Simulation summary

Compound  Space group  Theory  Result  measured
orthorhombic Sc6NiRh5  Immm  r²SCAN  real part of the relative permittivity at 633 nm -5.8; dielectric loss factor ε″ at 633 nm wavelength 10  -
trigonal NaPuVF6  P-31c  r²SCAN+U  net magnetization 0.9 μB/atom  -
rhombohedral NiPt(BO3)2  R-3  r²SCAN+U  Pugh ratio (K/G) 1.97; P-wave velocity VP 6.85 km/s; shear sound velocity 3.77 km/s; mean acoustic wave velocity 4.20 km/s; Debye temperature 600 K; minimal lattice thermal conductivity (k_min) 1.8 W m⁻¹ K⁻¹  -
Cr3Rh4Ge  I4/mmm  r²SCAN  N(EF) 0.72 per eV per atom  -
orthorhombic CsCuAuS2  Cmme  HSE  maximum absolute site-projected moment within Cu spheres 0.32 μ_B; maximum absolute site-projected moment within S spheres 0.16 μ_B  -
Li7Ca2CuN4  Imm2  r²SCAN  electron effective mass along [100] 0.19 m_e; me*[010] 0.30 m_e  -
PbBiO2At  I4mm  r²SCAN shifted to the HSE06 gap+SOC  RI (long-wavelength limit) 2.93; electronic part of the relative permittivity (εel) 8.61; n(589 nm) 3.10; optical anisotropy Δn in the long-wavelength limit 0.315; 589 nm birefringence 0.007; direct absorption onset at α = 1 μm⁻¹ 1.14 eV  -
hexagonal RbV3F9  P6/mmm  r²SCAN+U  400–700 nm absorption cross section per volume of a sphere in water in the small-particle limit 0.11 μm²/μm³; 700–1350 nm absorption cross section per volume of a sphere in water in the small-particle limit 2.6 μm²/μm³  -
B4O5F2  C2/m  r²SCAN+rVV10  energy above the ground-state hull 74 meV per atom; cohesive energy of the solid 6.37 eV atom⁻¹; D_calc 2.20 g/cc  -
orthorhombic Ni6CuAl5  Immm  r²SCAN  closest Ni–Al contact distance 2.44 Å; closest Ni–Cu contact distance 2.49 Å  -
monoclinic LaSnTe3  C2/m  r²SCAN+rVV10 shifted to the HSE06 gap  RI (long-wavelength limit) 3.59; electronic part of the relative permittivity (εel) 12.9; n(589 nm) 4.52; optical anisotropy Δn in the long-wavelength limit 0.728; 589 nm birefringence 1.016; direct absorption onset at α = 1 μm⁻¹ 1.11 eV  -
orthorhombic La2AgZn3  Fmmm  r²SCAN  distance between nearest zinc atoms 2.63 Å; closest Ag–Zn contact distance 2.73 Å; closest La–Ag contact distance 3.25 Å  -
monoclinic Tl2Cu2ThTe4  C2/m  r²SCAN+rVV10  Vzz at the Th nucleus 4.23 ×10²¹ V/m²; η of the EFG at Th 0.67; absolute value of the nuclear quadrupole coupling constant of thorium 318 MHz; Th NQR frequency ν_NQR (highest line) 88.9 MHz  -
Y4CoIn3  P4/mmm  r²SCAN  closest Y–Co contact distance 2.97 Å; closest Y–In contact distance 3.27 Å  -
tetragonal MgAg2Ge  P4/mmm  r²SCAN  Ag 4d contribution to N(EF) in states per eV per Ag atom 0.053; Ge 4s contribution to N(EF) in states per eV per Ge atom 0.041; Ge 4p contribution to N(EF) in states per eV per Ge atom 0.64  -
trigonal Bi2Sn2Te5  P-3m1  r²SCAN+rVV10  me* 0.22 m_e  -
CaPdP2O7  Imma  r²SCAN  me* 4.70 m_e  -
Sc2(HPO3)3  P63/m  r²SCAN shifted to the HSE06 gap  ordinary refractive index at 589 nm 1.60; refractive index along the c axis at 589 nm 1.63  -
trigonal Ti2Co4Al3  P-3m1  r²SCAN  Ti 3d contribution to N(EF) in states per eV per Ti atom 0.68; Co 3d contribution to N(EF) in states per eV per Co atom 0.47; Al 3p contribution to N(EF) in states per eV per Al atom 0.19  -
monoclinic FrP2IO8  C2/m  r²SCAN  heat of formation -1.7 eV atom⁻¹  -
triclinic Ca2MgAl2Si3O12  P-1  r²SCAN shifted to the HSE06 gap  n (λ = 589 nm, E at 45° to c) 1.67; n (λ = 589 nm, E at 48° to a) 1.69; n (λ = 589 nm, E at 46° to c) 1.70  -
triclinic AgCu(SeO4)2  P-1  HSE  computed minimum direct band gap 2.07 eV  -
monoclinic TlCu2O4  C2/c  r²SCAN  heat of formation -0.7 eV atom⁻¹  -
triclinic RbReH2Cl8  P-1  r²SCAN+rVV10  effective mass of holes at 13° to the b-axis 1.8 m_e; valence-band hole effective mass at an angle of 19° to the reciprocal axis a* 4.2 m_e; m* of holes at 4° from the normal to (001) 12 m_e  -
V4MnGa  P4/mmm  r²SCAN  volume per atom 14 A^3/atom  -
Ra2SrF6  Immm  r²SCAN  conduction-band density-of-states effective mass 0.46 m_e; effective DOS Nc (T = 300 K) 7.8e+18 per cm³; spacing of the two lowest CBs 1.25 eV; effective hole mass 9.9 m_e; mh* (DOS) 15 m_e; effective density of states for holes at room temperature 1.4e+21 per cm³  -
monoclinic LiMgHgF6  C2/c  r²SCAN  effective mass of holes in a direction inclined at 2° to [10−1] 3.0 m_e; b-axis hole effective mass 4.4 m_e; valence-band hole effective mass at an angle of 30° to the reciprocal axis a* 13 m_e  -
orthorhombic Sr2MnGaO5  Ima2  r²SCAN+U  largest sphere-integrated spin magnetic moment 3.26 μ_B; mean spin-splitting energy over the uppermost 1 eV of the occupied bands 0.014 eV; average spin splitting in the lowest 1 eV of unoccupied states 0.00 eV; stabilization energy of the best altermagnetic state over the best competing magnetic state 0.2 meV per magnetic atom  ordered moment = 3.16 μB (for Mn, neutron powder diffraction)
C6H8Cl2N4O8  P21/c  r²SCAN+rVV10 shifted to the HSE06 gap  RI (long-wavelength limit) 1.71; electronic part of the relative permittivity (εel) 2.91; n(589 nm) 1.73; optical anisotropy Δn in the long-wavelength limit 0.252; 589 nm birefringence 0.275; Abbe number Vd 38  -
cubic CaFe3Ti4O12  Im-3  r²SCAN+U  me* 1.10 m_e  -
rhombohedral NpAm6O12  R-3  r²SCAN  in-plane (ab) hole effective mass 8.4 m_e; mh* (∥ c) 3.5 m_e  -
Zr2MnAu  P4/mmm  r²SCAN  mean Bader charge on zirconium atoms 1.10 e; mean Bader charge on manganese atoms -0.78 e; mean Bader charge on gold atoms -1.42 e  -